DFT results

Task: estimate the DFT-HSE06 result for Cu2SiS3 [Cmc21].
Answer: calculated lowest direct bandgap 2.63 eV
Experimentally, Cu2SiS3 (Cc) has a band gap of 2.56 eV (powder).

Task: estimate the DFT-HSE06 result for SbAsS3 [Pnma].
Answer: calculated lowest direct bandgap 2.02 eV

Q: What does DFT-HSE06 give for CsCoF6 [No. 166]?
A: The calculated lowest direct bandgap is 3.15 eV, the crystal density is 3.39 g/cc and the decomposition energy ΔEd (compound minus competing phases) is 54 meV atom⁻¹.

Task: estimate the HSE06+D3 result for ordered CdTe0.25Se0.75 [No. 215].
Answer: calculated lowest direct bandgap 1.46 eV, calculated E_gap with SO coupling 1.27 eV, crystal density 5.81 g/cc and decomposition energy ΔEd (compound minus competing phases) 12 meV atom⁻¹